DFT results

formula	space group	case	functional	remark	result	experiment
Ni3Au4	I4/mmm	spins ferromagnetic	mBEEF	-	calculated band-gap energy 0.00 eV	-
Mn2FeSi	F-43m	-	WC	doubtful	E_f -0.40 eV atom⁻¹	-
Zr8W	I4/mmm	-	PET-OMAD-S (machine-learned potential)	-	E_f 0.08 eV atom⁻¹	-
MgMo5S8	F-43m	-	GFN1-xTB (tight binding)	-	volume per atom 19.9 Å³/atom	-
Li2Cd2PSb	R3m	-	PET-OMat-S (machine-learned potential)	-	C44 24.39 GPa; isotropic Poisson ratio (VRH) 0.249; longitudinal wave speed c_L in a polycrystal 3.906 km s⁻¹; polycrystalline transverse sound velocity 2.258 km s⁻¹; Debye temperature (elastic) 265.0 K	-
La3CuHfS7	P63	-	M05-2X	-	calculated lowest direct bandgap 5.219 eV	-
VPd2	Immm	(010) plane strained biaxially by -2%	MEAM (force field)	-	E_strained − E_unstrained 6.637 meV per atom; average in-plane stress (tensile positive) -3.866 GPa	-
WTa5Al2	P-4m2	-	PET-OMat-S (machine-learned potential)	-	lowest zone-centre optic mode frequency (negative when imaginary) 80.64 cm^-1	-
Ca3CrN3	Cmcm	on the lattice of Ca3TiN3	PBEsol	-	mean density of states in a window of roughly ±0.4 eV centred on E_F 0.451 states/eV per atom; spin polarisation near the Fermi level 33.41 %; maximum atom-resolved spin moment 0.600 μ_B	-
Ni7AlGe2	I4/mmm	using the Pt7AlGe2 cell parameters	r2SCAN	-	mean density of states in a window of roughly ±0.2 eV centred on E_F 0.819 states/eV per atom	-
wurtzite-stannite Ag2HgSnSe4	-	+2% strain along the [001] axis, no transverse cell relaxation	MACE-MPA-0 (machine-learned potential)	-	E_strained − E_unstrained 2.493 meV per atom; σ (uniaxial, tension positive) 1.348 GPa	-
SnPbMg2Se2Te2	P3m1	-3% biaxial strain parallel to (0001), zero out-of-plane strain	PET-OMAD-S (machine-learned potential)	-	E_strained − E_unstrained 13.01 meV per atom; average in-plane stress (tensile positive) -2.355 GPa	-
Ba2VO3H	Immm	at 3 GPa	HSE06	-	unit-cell parameter a 3.833 Å; lattice parameter b 3.981 Å; c lattice constant 13.24 Å; crystal density 6.158 g/cc; mean nearest-neighbour distance 2.169 Å; shortest V–neighbor distance in the first coordination shell 1.916 Å	-
Ga4SnSb2Te	Fmm2	+2.4% biaxial strain parallel to (001), zero out-of-plane strain	PBEsol	-	E_strained − E_unstrained 10.46 meV per atom; average in-plane stress (tensile positive) 2.274 GPa	-
Hf8Zn	I4/mmm	-	r2SCAN	-	calculated band-gap energy 0.00 eV	-
Ti2TaMoRh2	P4mm	using the Ti2TaMoCu2 cell parameters	r2SCAN	-	mean density of states in a window of roughly ±0.2 eV centred on E_F 0.895 states/eV per atom	-
RbSbF4	C2	-	PBEsol	-	bulk modulus B_0 18 GPa	-
C8H7Cl4N2O2	P21/m	under 1.5 GPa pressure	rVV10	-	lowest zone-centre optic mode frequency (negative when imaginary) 38.61 cm^-1	-
Sr6IrO	P-31m	-	SevenNet-l3i5 (machine-learned potential)	without LO-TO splitting	highest Γ-point phonon frequency 243 cm^-1	-
PdCoNi2B4	Pm	-	PET-OMat-S (machine-learned potential)	-	volume per atom 8.6 Å³/atom	-
Mg2TaN3	Cmce	-	DSH	-	calculated band-gap energy 2.76 eV	-
NbS2	P-6m2	under 1 GPa pressure	r²SCAN+D3(BJ)	-	unit-cell parameter a 3.318 Å; c lattice constant 6.400 Å; crystal density 4.273 g/cc; mean nearest-neighbour distance 2.465 Å; shortest S–neighbor distance in the first coordination shell 2.465 Å; largest S–ligand distance in the first coordination shell 2.465 Å	NbS2 (P-6m2): a = 3.29 Å (film, 1 layer, 30 K, LEED); NbS2 (rhombohedral, R3m) at ambient pressure: density = 4.4 g/cm³ (298 K)
In3GaAl3N7	R3m	-	PET-OMAD-S+D3(BJ) (machine-learned potential)	-	G_H 72.36 GPa; E_Hill 189.7 GPa; C11 277.3 GPa; C12 110.8 GPa; C13 95.06 GPa; C33 352.8 GPa	-
Ca4AsSe2Cl	I4/mmm	-	PBEsol	-	G_H 30.76 GPa; E_Hill 75.52 GPa; C11 114.1 GPa; C12 17.97 GPa; C13 18.00 GPa	-